Simulation summary

Measurements on HgSe (F-43m) find a volume of 28.15 Å³/atom (diffraction). zinc-blende HgSe in F-43m was studied in SevenNet-0 (machine-learned potential), where its volume equals 31 Å³/atom.

Measurements on Bi (R-3m) find a volume of 35.38 Å³/atom (diffraction). simple cubic Bi in Pm-3m was studied in r2SCAN, where its volume equals 34 Å³/atom.

Ba2Pd4PNSb2 in P4mm was studied in PBEsol, where its volume equals 22 Å³/atom.

Experiment gives K2NaScF6 (Fm-3m) a volume of 15.20 Å³/atom (diffraction). K2NaScF6 in P4/mmm was studied in PBE, where its volume equals 16 Å³/atom.

Mg4As2BrCl in P2/m was studied in SevenNet-0 (machine-learned potential), where its volume equals 23 Å³/atom.

Within PBE, ZrSi2N4 in P21/m is found to have a volume of 13 Å³/atom.

Measurements on FeBr2 (P-3m1) find a volume of 25.63 Å³/atom (293 K, diffraction). Within rev-vdW-DF2, CdI2-type FeBr2 in P-3m1 is found to have a volume of 24 Å³/atom.

In experiments on ZnSb (Pbca), the volume is 24.41 Å³/atom (diffraction). CdSb-type ZnSb was studied in LDA, where its volume equals 23 Å³/atom.

Within PBEsol, K3RbH4 in Pm-3m is found to have a volume of 23 Å³/atom.

Within PBEsol, K4Na4O2I3Cl in Amm2 (remark: doubtful: it relaxed to a cell whose proportions differ from the given one's by over 8%) is found to have a volume of 29 Å³/atom.

Measurements on VN (Fm-3m) find a volume of 8.82 Å³/atom (293 K, diffraction). Within BLYP, VN in P6_3mc is found to have a volume of 11 Å³/atom.

Within PBEsol, InGaN2 in Pmn2_1 is found to have a volume of 13 Å³/atom.

Experiment gives WS2 (R3m) a volume of 17.74 Å³/atom (diffraction). 3R-WS2 was studied in optB88-vdW, where its volume equals 18 Å³/atom.

Experimentally, Li (Fm-3m) has a volume of 21.35 Å³/atom (diffraction). face-centered cubic Li was studied in MACE-MPA-0 (machine-learned potential), where its volume equals 20 Å³/atom.

KFe2As2 in I4/mmm was studied in PBEsol, where its volume equals 19 Å³/atom.

Al2PAs in Cm was studied in PBE, where its volume equals 22 Å³/atom.

LiZnSb in P6_3mc was studied in LDA, where its volume equals 19 Å³/atom.

Within PBEsol, RuIr in P4/mmm is found to have a volume of 14 Å³/atom.

In the lab, Au (Fm-3m) shows a volume of 16.96 Å³/atom (diffraction). Within EAM (force field), Au is found to have a volume of 17 Å³/atom.

Experiment gives In2O3 (R-3c) a volume of 12.61 Å³/atom (diffraction). corundum-type In2O3 was studied in PBEsol, where its volume equals 13 Å³/atom.

Mg8ZnCdO10 in R-3m was studied in SevenNet-l3i5 (machine-learned potential), where its volume equals 10 Å³/atom.

In experiments on CuCl (P63mc), the volume is 21.25 Å³/atom (diffraction). beta-CuCl was studied in PW91, where its volume equals 20 Å³/atom.

1T-SnSSe was studied in PBE+D3(BJ), where its volume equals 24 Å³/atom.

half-Heusler ZrCoSb was studied in PET-OMat-S (machine-learned potential), where its volume equals 19 Å³/atom.